La3 Li2 Se4 in R-3m by r²SCAN+rVV10 → E_form -1.96 eV atom⁻¹
Ba1 Ca8 Pd1 in P-31m by DFT (r2SCAN) → spectral width of the transparent region above the lowest plasmon frequency 0.00 eV, bandwidth of hyperbolic dispersion 0.00 eV, C* 12, lightness index L* 88, a* (redness/greenness) -3, CIELAB b* 11
Ca1 Hg1 O6 Ti2 in I-42m by DFT (r2SCAN) → net magnetic moment μ 0.00 μB per atom
Cd1 Te3 Zn2 in Cc by hybrid DFT (HSE06) → calculated band-gap energy 1.94 eV
Hf1 Mg1 O2 in P6₃/mmc, (0001) slab by DFT (PBEsol) → surface formation energy 1.71 J m⁻²
Cs3 P1 Sn1 Te2 in P2₁/c by r²SCAN+rVV10 → E_form -0.89 eV atom⁻¹
BaIn2O4 in Pna21 by r²SCANh → calculated smallest direct gap 2.99 eV, ρ 5.76 g/cm³, decomposition energy ΔEd (compound minus competing phases) 109 meV atom⁻¹ [measured: BaIn2O4 (monoclinic, P21/c): band gap = 2.8 eV (powder, diffuse reflectance)]
Cd1 O2 Sr1 in R-3m by DFT (r2SCAN) → high-frequency dielectric constant ε∞ (r2SCAN) 3.67
C40 TiSi₂, (22-43) slab by DFT (r2SCAN) → surface formation energy 1.85 J m⁻²
alpha-Fe2O3 in R-3c, gap: own, wavelength: 310, thickness: 200 by r²SCAN+U → calculated absorption onset relative to the band gap 0.04 eV, calculated Kane energy at the minimum direct band gap 0.05 eV, real part of the complex refractive index at 310 nm 2.64, birefringence at 310 nm 0.237 [measured: refractive index = 3.22 (hematite, at 589 nm), size of the birefringence = 0.28 (hematite, at 589 nm, uniaxial negative)]
K1 Na8 O3 S9 V3 in Cc by hybrid DFT (HSE06) → atomic volume 22.1 Å³ per atom
Ag1 Al1 Se2 in Pna2₁, temperature: 300 by Boltzmann equation in the hybrid HSE06 → average lattice thermal conductivity at 300 K from the Boltzmann transport equation (HSE06) 0.99 W/mK, HSE06 Boltzmann-transport lattice thermal conductivity κl along the poorest-conducting direction at 300 K 0.83 W/mK, lattice thermal conductivity anisotropy ratio κ_max/κ_min at 300 K (BTE, HSE06) 1.33, average fractional linewidth Γ/ω at T = 300 K from the HSE06 phonon BTE 3.97 %, κC/(κP + κC) at 300 K (phonon BTE, HSE06) 13.01 %
Lu2 S4 Zn1 in P3m1 by r²SCAN+rVV10 → compression modulus 78 GPa
N2 O5 Zr4 in Aea2, (111) slab by DFT (r2SCAN) → surface formation energy 1.07 J m⁻²
N3 O1 Zr3 in I-43m by DFT (r2SCAN) → E_form -2.17 eV atom⁻¹
B1 Be1 Ta1 in P6₃/mmc by DFT (PBEsol) → ρ(300 K) 9.9 μΩ-cm
La1 O3 in Pmmn by r²SCAN+rVV10 → shear modulus 36 GPa, Young modulus 98 GPa
Li1 N6 Ta1 Zr3 in C2 by r²SCAN with the gap of HSE06, with independent particles → imaginary part of the film's refractive index at 248 nm 1.64, real part of the film's complex refractive index at 248 nm 2.76
Nb2 O7 Sr2 in Ima2 by DFT (r2SCAN) → E_form -3.17 eV atom⁻¹
Ba1 Re2 Si2 in Fddd, (101) slab by DFT (r2SCAN) (remark: perhaps lowered by a distortion) → surface formation energy 1.15 J m⁻²
monoclinic WO2 in P21/c by r²SCAN+U (remark: the magnetic order is undecided) → net magnetic moment μ 0.00 μB per atom
Cs1 Sb1 in Pnma by r²SCAN+rVV10 → compression modulus 15 GPa
Cl1 Cs2 in P-3m1, spin-orbit: if heavy by phonons alone in r²SCAN, at 300 K (remark: relaxed again to a volume 8% larger than its try's) → phonon-limited electrical resistivity at 300 K (r2SCAN, including any spin-orbit correction) 11.05 μΩ-cm, r2SCAN electron mean free path at 300 K, including any spin-orbit correction 56.1 nm
Ba1 F6 Sn1 in R-3 by DD-r²SCANH with spin-orbit coupling → offset of the lowest direct gap above the band gap computed with DD-r²SCANH 0.03 eV
B6 Li1 Si1 in Imma by r²SCAN+rVV10 → net magnetic moment μ 0.00 μB per atom
O16 Sc11 Zr1 in I4/mmm by DFT (r2SCAN) → atomic volume 11.6 Å³ per atom
1T-NbSe2 in P-3m1 by r²SCAN+rVV10 → net magnetic moment μ 0.00 μB per atom
Ca2 H2 Te1 in I4/mmm by DFT (r2SCAN) → E_form -1.15 eV atom⁻¹
H1 Pt1 Y1 in Cmcm by DFT (r2SCAN) → atomic volume 15.1 Å³ per atom
Ba1 Bi2 O6 in P-31m by a thermal average over PBEsol's bands (fitted to HSE06's) → HSE06 conductivity effective mass of electrons 0.483 mₑ
Y2Cu12MgO16 in Fm-3 by r²SCAN+U → calculated band-gap energy 0.86 eV
Lu1 O6 Pb2 Ta1 in R3 by DFT (r2SCAN) → net magnetic moment μ 0.00 μB per atom